Benchmark for C6H6BFO2 (P21/c)

Volume. Experiment gives 10.13 Å³/atom (294 K, diffraction) and 9.74 Å³/atom (100 K, diffraction). Calculations give 9.293 Å³/atom with r²SCAN+D3(BJ), 9.381 Å³/atom with rVV10, 9.14 Å³/atom with r²SCAN+rVV10 and 9.618 Å³/atom with HSE06+D3.